First-principles data

WMoS2Se2 (Cm), sheet, 1 layer; PBE0@PBE; E_vac − E_CBM: 3.27 eV
CdMnCl₄ (P2/m, no. 10), two-dimensional crystal, 2-layer-thick film; rev-vdW-DF2; E_vac − E_CBM: 4.70 eV
rock-salt MgO, (110) slab, 19.3 Å thin film; PBE0@PBE; E_vac − E_CBM: 1.87 eV; vs observed: MgO (Fm-3m): electron affinity 1 eV
Ge2TeSe (Pmc21), sheet, 2 layers; rev-vdW-DF2 (remark: doubtful: the cells may differ in a second way, such as a distortion that only some of them made, so their differences needn't come from the stated change); E_vac − E_CBM: 3.89 eV
InAlN2 (Pna21), (100) surface, 14.4 Å film; PBE+D3(BJ); E_vac − E_CBM: 4.31 eV
In₃As₂Sb (P3m1, no. 156), (11-20) slab, 6.6 Å thin film; LDA; E_vac − E_CBM: 4.60 eV
WS₂ (P6₃/mmc, no. 194), two-dimensional crystal, 1L; LDA; E_vac − E_CBM: 4.06 eV; vs observed: WS2 (R3m): electron affinity 3.62 eV (film, 1 layer, inverse photoemission with UPS)
rock-salt LuN, (001) slab, 4.7 Å thin film; HSE06@PBE; E_vac − E_CBM: 2.10 eV
In3Ga2P4As (Imm2), (010) surface, 6.1 Å film; r²SCAN; E_vac − E_CBM: 4.82 eV
Ga₂PSb (R3m, no. 160), (11-20) slab, 6.2 Å thin film; r²SCAN+D3(BJ)-ATM; E_vac − E_CBM: 4.80 eV
Sb₂S₃ (R-3m, no. 166), two-dimensional crystal, 2-layer-thick film; revPBE; E_vac − E_CBM: 4.97 eV
baddeleyite (ZrO₂), (100) slab, 15.2 Å thin film; PBE0@PBE; E_vac − E_CBM: 2.74 eV; vs observed: ZrO2 (phase not stated): electron affinity 2.07 eV
MgAu₂SiS₄ (Pmn2₁, no. 31), two-dimensional crystal, 1L; optB86b-vdW; E_vac − E_CBM: 3.59 eV
Ba₃Sc₂O₆ (I4/mmm, no. 139), (101) slab, 8.1 Å thin film; r²SCAN+rVV10; E_vac − E_CBM: 1.24 eV
GaAlAsSb (P3m1, no. 156), (11-20) slab, 10.6 Å thin film; PBE+D3(BJ); E_vac − E_CBM: 3.76 eV
YSc2InN4 (I-4m2), (100) surface, 9.3 Å film; GGA-PBE; E_vac − E_CBM: 2.70 eV